Calculated properties

crystal; symmetry; system; method; remark; result; measured
beta-aluminum titanate; -; Ni incorporated on the Al sublattice, x_Ni = 12.5%; r2SCAN+rVV10; doubtful: the run may have ended in a false, metastable or unconverged electronic or spin state; "theoretical width of the largest electronic gap close to EF 1.293 eV; theoretical energy separation between the highest filled and lowest empty states 0.542 eV"; -
KNaTeBr6; P312; neutral Li interstitial, 27-atom cell, from the pure elements; r²SCAN; -; energy of formation -1.49 eV; -
monoclinic MgS₄Zn₃; Cm; -; vdW-DF-C09; -; "theoretical width of the largest electronic gap close to EF 2.479 eV; theoretical energy separation between the highest filled and lowest empty states 2.479 eV"; Zn0.75Mg0.25S (alloy, P63mc): band gap = 3.95 eV (film, 300 K, optical transmission)
orthorhombic Nb₃S₈Ta; Imm2; -; rev-vdW-DF2; -; volume per atom 18.9 Å^3/atom; -
In5GaP4As2; P-4m2; Mg substituting for In (next to 2 As and 2 P), 1 in 10; r²SCAN; -; "lattice parameter a 4.127 Å; lattice parameter c 17.97 Å; doped-site bond distance d_avg, averaged over the 4 nearest neighbours 2.562 Å; volume change per atom -0.588 %"; -
tetragonal Ca₂InRh₄Sb₃; P4̄m2; neutral vacancy on the Sb sublattice (5-fold site), pure-element reservoirs, 30-atom supercell; r2SCAN+SOC; doubtful: it includes the strain energy of another functional's geometry; energy of formation 3.72 eV; -
tetragonal AlCoCu₆; P4/mmm; neutral vacancy on the Co sublattice, pure-element reservoirs, 32-atom supercell; PET-OMat-S (machine-learned potential); -; energy of formation 0.61 eV; -
tetragonal PtTe; P4₂/mmc; (101) surface, 13.6 Å thin film; r2SCAN+SOC; doubtful: it includes the strain energy of another functional's geometry; surface formation energy 0.57 J/m²; -
La2Ni2Au; Cmmm; Ba substituting for La, 12.5% Ba; r²SCAN; -; "lattice parameter a 4.003 Å; cell parameter along the b axis 13.95 Å; lattice parameter c 3.909 Å; doped-site bond distance d_avg, averaged over the 10 nearest neighbours 3.250 Å; volume change per atom 1.831 %"; -
cubic Gd₂O₄Sr; Fd3̄m; neutral Gd-on-Sr antisite defect, 28-atom supercell; r²SCAN; -; "theoretical width of the largest electronic gap close to EF 3.587 eV; theoretical energy separation between the highest filled and lowest empty states 0.000 eV"; -
trigonal CMo₂Pt; P3̄m1; (101̄0) surface, 7.5 Å thin film; PBEsol; -; DOS near EF (about ±0.2 eV) 0.707 states/eV per atom; -
tetragonal Hg₂SSe; I4̄2d; -; MACE-MPA-0 (machine-learned potential); -; "elastic modulus C44 21.62 GPa; Poisson's ratio νH in the Hill approximation 0.361; polycrystalline longitudinal sound velocity 2.891 km s⁻¹; transverse sound velocity vt of the polycrystalline aggregate 1.350 km s⁻¹; θD^el 147.2 K"; -
pyrochlore gadolinium iridate; -; -; PBEsol; -; "DOS near EF (about ±0.4 eV) 0.413 states/eV per atom; spin polarization near the Fermi level -1.55 %; maximum spin magnetic moment on a single atom 6.828 Bohr magnetons"; -
hexagonal Ag₃Sn; P6₃/mmc; (101̄0) surface, 10.3 Å thin film; r²SCAN; -; "mean distance to the closest neighbouring atom 2.880 Å; film thickness t from the outermost nuclear positions 8.750 Å; minimum atomic pair distance r_min 2.841 Å"; -
monoclinic GePdSe₃; C2/m; I incorporated on the Se sublattice (site 1 of 3), sublattice concentration 1/18; PET-OMat-S (machine-learned potential); doubtful: it includes the strain energy of another functional's geometry; substitution energy 0.35 eV; -
monoclinic Au₂PdZn₆; C2/m; (100) surface, 8.3 Å thin film; PET-OMAD-S (machine-learned potential); -; surface formation energy 1.26 J/m²; -
Pt4Pd3Al; C2/m; In substituting for Al, 1 in 4; PET-OMat-S (machine-learned potential); -; substitution energy 1.36 eV; -
monoclinic CaRhZn; C2/m; Cd incorporated on the Zn sublattice, sublattice concentration 1/12; SevenNet-l3i5 (machine-learned potential); -; substitution energy 0.41 eV; -
MgRhZn; -; (001) film, about 14 Å thick (on the ordered crystal's own axes); rev-vdW-DF2; -; theoretical band gap 0.00 eV; -
monoclinic Cu₆LaPd₆; C2/m; neutral vacancy on the Cu sublattice (site 2 of 2), 26-atom supercell; r²SCAN; -; "average displacement of first-nearest-neighbor atoms away from the defect site -0.026 Å; largest displacement magnitude among host-lattice atoms 0.076 Å"; -
Hf4S2Se5Te; Pm; -; r2SCAN+D3(BJ); -; "lattice parameter a 6.482 Å; cell parameter along the b axis 3.747 Å; lattice parameter c 12.60 Å"; -
hexagonal B₄CrTa; P6/mmm; -; PBEsol; -; theoretical band gap 0.00 eV; -
orthorhombic CdPtSi; Pnma; -; HSE06; -; theoretical band gap 0.00 eV; -
tetragonal AlMo; P4/nmm; (100) surface, 8.0 Å thin film; vdW-DF-cx; -; DOS near EF (about ±0.2 eV) 0.904 states/eV per atom; -